Simulation summary

Q: What does vdW-DF-cx give for CoGaGe in Pnma (remark: doubtful: it includes the strain energy of another functional's geometry)?
A: The formation energy per atom is -0.2 eV per atom.

Task: estimate the OFR2 result for GaInCo₂Ir₂Hf₂ in P4̄m2, no. 115 (+2% biaxial strain in the (001) plane).
Answer: computed bandgap energy 0.0 eV

Q: What does HSE06 hybrid DFT give for VSc₂AsO₈ in Amm2, no. 38 (+2.25% biaxial strain in the (001) plane, other dimensions held)?
A: The strong optical absorption onset E_onset at 10 μm⁻¹ is 5.460 eV, the power reflection coefficient at 589 nm is 9.385 %, the index of refraction at 589 nm is 1.883, the Im(ñ) at 589 nm is 0.000, the index of refraction at 193 nm is 2.036 and the Im(ñ) at 193 nm is 0.552.

Q: What does r2SCAN meta-GGA give for Rh₃ZrB in Pm3̄m, no. 221?
A: The calculated density is 9.824 g/cm3, the ⟨dNN⟩ is 2.225 Å, the lattice parameter a is 4.110 Å and the mean distance d_avg of the 12 nearest atoms from the Zr site is 2.906 Å.
In experiments on it, a = 4.094 Å (polycrystal).